DFT results

| Crystal | Space group | Case | Method | Result | experiment |
|---|---|---|---|---|---|
| MgO | - | - | SevenNet-0 (machine-learned potential) | average volume per atom 9.6 Å³/atom | volume = 9.35 Å³/atom (300 K, diffraction) |
| orthorhombic Hf2NbO8V | Cmm2, orthorhombic | - | r2SCAN meta-GGA | E_f -3.35 eV atom⁻¹ | - |
| monoclinic AsNb2P3Ta2 | C2, monoclinic | [100] axis strained uniaxially by -2% | r2SCAN meta-GGA | longest P–X distance (X = first-shell neighbor) 2.575 angstrom; mean transverse strain ε_trans 0.487 % | - |
| trigonal Bi2O3 | P-3m1, trigonal | P = 1.5 GPa | GGA-PBE | volume change -1.287 % | - |